Crystal & Space group & Functional & V/N [Å³/atom] & expt. \\
\hline
pyrite-type palladium diarsenide & - & r2SCAN & 18.3 & volume 17.87 Å³/atom (diffraction) \\
Sr7YO8 & Fm-3m & r²SCAN+rVV10 & 16.4 & - \\
CdZnSiTe$_{4}$ & I$\bar{4}$, tetragonal & r2SCAN & 32.7 & - \\
Cs3BiTe3 & C2/c & r²SCAN+rVV10 & 49.0 & - \\